Simulation summary

tantalum(IV) sulfide [R-3m, #166] (uniaxial [1-100] strain of -1.6%) was studied in HSE06+D3(BJ), where its cell volume per atom equals 18.2 Å3/atom. Experiment gives unstrained TaS2 (Fmm2) a volume of 35.06 Å³/atom (diffraction).
Within r2SCAN, RuPdSi [F-43m] is found to have a cell volume per atom of 14.8 Å3/atom.
Within HSE06, Pb2HgS2Se [P-3m1] is found to have a cell volume per atom of 25.4 Å3/atom.
Zr3MoRu2 [P4/mmm, #123] was studied in PET-OMAD-S (machine-learned potential), where its cell volume per atom equals 17.2 Å3/atom.